| Crystal | Symmetry | System | Method | Result | lab value |
|---|---|---|---|---|---|
| ordered Hf0.4Ti0.6N | No. 166 | (0001) in-plane biaxial strain of +2% | r²SCAN | D(E) averaged from about 0.2 eV below to about 0.2 eV above EF 0.384 states/eV per atom | - |
| SrCuZnGe2 | I-4m2 | +1.5% biaxial strain in the (001) plane | PBEsol | D(E) averaged from about 0.2 eV below to about 0.2 eV above EF 0.252 states/eV per atom; strain energy Es 2.821 meV per atom | - |
| Co6NbTi | No. 123 | (001) in-plane biaxial strain of -1.5% | PBEsol | D(E) averaged from about 0.2 eV below to about 0.2 eV above EF 1.101 states/eV per atom; strain energy Es 5.953 meV per atom; direction-averaged in-plane stress σip (positive for tension) -5.581 GPa | - |
| Co | Fm-3m | - | PBE | D(E) averaged from about 0.2 eV below to about 0.2 eV above EF 1.191 states/eV per atom; ⟨vF⟩ 3.675 10⁵ m/s; spin polarization near the Fermi level -74.49 %; modulus of rigidity (Hill average) 99.89 GPa; E_VRH 258.7 GPa; C11 287.9 GPa | Young's modulus = 199.7 GPa (β (fcc), 298 K), C11 = 225 GPa (298 K); Co (ε, hcp, P63/mmc): shear modulus = 77.3 GPa |